crystal & symmetry & case & functional & result & experimental value \\
\hline
Rb2CaSn2Se4 & C2/m & - & DFT-HSE06 & a 17.84 Å; b-axis lattice constant 4.210 Å; c-axis length 8.816 Å; calculated density 4.328 g cm⁻³; mean nearest-neighbor separation 2.857 Å; conventional unit cell angle β 117.7 ° & - \\
HfZrS4 & C2/c & - & HSE06+D3 & a 12.04 Å; b-axis lattice constant 7.277 Å; c-axis length 6.303 Å; calculated density 4.788 g cm⁻³; mean nearest-neighbor separation 2.536 Å; conventional unit cell angle β 90.01 ° & - \\
Heusler FeCo$_{2}$Ga & - & Cr atom occupying a Fe lattice site ($\mathrm{Cr_{Fe}}$), dopant: Cr, 12.5% & DFT-PBEsol & a 5.638 Å; average of the 8 shortest interatomic distances from the doping site 2.452 Å; relative change in mean atomic volume 0.064 % & - \\
CuAu-type NbIr & - & - & DFT-r2SCAN & a 2.860 Å; c-axis length 3.873 Å & a = 2.848, c = 3.859 Å (diffraction) \\